Calculated properties

We ran DFT-PBE on calcium hydride (Fm-3m) (remark: doubtful: the gap is so narrow that the bands may be crossed or inverted) and found that its calculated minimum direct band gap is 2.907 eV.
When ordered Cd0.25Zn0.75S (P3m1) (at the lattice parameters of MgZn3S4) is calculated with DFT-PBEsol, the calculated band gap is 1.60 eV. When Cd0.25Zn0.75S (alloy, P63mc) is measured, the band gap is 3.2 eV (film, optical absorption).
We ran MACE-MPA-0 (machine-learned potential) on Ag2CuO3 (C2/c) and found that its mean atomic volume is 13.5 Å³ per atom.
We ran DFT-PBEsol on Cd2ZnTe3 (I-4m2) and found that its a is 4.478 angstrom, its lattice parameter c is 19.17 angstrom, its density is 5.816 g/cm³ and its mean nearest-neighbour (NN) spacing is 2.727 angstrom.
We ran CHGNet 0.3.0 (machine-learned potential) on Co2Al13Cd (Amm2) (-1% biaxial strain in the (001) plane) (remark: doubtful: it relaxed to a cell whose proportions differ from the given one's by over 8%) and found that its strain energy per atom is 0.867 meV per atom and its mean in-plane normal stress in the tension-positive convention is -0.802 GPa.
When V7TlO12 (C2/m) is calculated with DFT-r2SCAN, the maximum atom-resolved spin moment is 1.960 Bohr magnetons.
When PtPdNi2Si4 (Pm) is calculated with DFT-PBE, the enthalpy of formation is -0.55 eV/atom.
We ran EAM (force field) on hexagonal close-packed aluminum ([1-100], [11-20] shear strain component = +4.5%) and found that its lowest optical-branch frequency at the BZ center (negative for an imaginary mode) is 123.9 cm-1.
We ran PET-OMat-S (machine-learned potential) on ZrFe6Si6 (P6/mmm) (remark: not the ground state) and found that its mean atomic volume is 12.3 Å³ per atom.
When Mn3SnC (Pm-3m) (biaxial ε∥ = +1%, (001) plane) is calculated with DFT-PBE, the near-Fermi-level density of states (DOS, window half-width ≈ 0.2 eV) is 0.819 states/eV per atom, the spin polarisation in the vicinity of the Fermi level is -34.15 %, the maximum atom-resolved spin moment is 1.181 Bohr magnetons, the strain energy per atom is 3.224 meV per atom and the mean in-plane normal stress in the tension-positive convention is 4.347 GPa. Experiment gives unstrained Mn3SnC (cubic antiperovskite, Pm-3m) an ordered moment of 2.4 μB (powder, for Mn, neutron diffraction).
We ran DFT (LDA) on ordered GaP0.25As0.75 (Amm2) (biaxial ε∥ = -3%, (001) plane) and found that its conduction-band effective mass is 0.05 mₑ. Experimentally, GaP0.25As0.75 (alloy, F-43m) has an electron mass of 0.15 m_e (5.7e+18 carriers per cm³, 300 K, n-type, reflectivity and Faraday rotation).
We ran GLLB-SC on BiScAl2O6 (I-42m) and found that its conduction-band effective mass is 0.40 mₑ.